{"compound": "rhombohedral Bi", "space_group": "R-3m, no. 166", "method": "vdW-DF3-opt1", "volume per atom [Å³/atom]": 35, "measured": "volume = 35.07 Å³/atom (78 K, diffraction)"}
{"compound": "ordered Ge0.5Si0.5MoSb", "space_group": "P-4m2, no. 115", "method": "r2SCAN+D3(BJ)", "heat of formation [eV atom⁻¹]": -0.1}
{"compound": "Ta2W3CN4", "space_group": "P-6m2", "method": "PBEsol", "electron-phonon resistivity at 300 K [μΩ-cm]": 118}
{"compound": "La2Si3", "space_group": "Imm2, no. 44", "method": "r2SCAN", "heat of formation [eV atom⁻¹]": -0.7}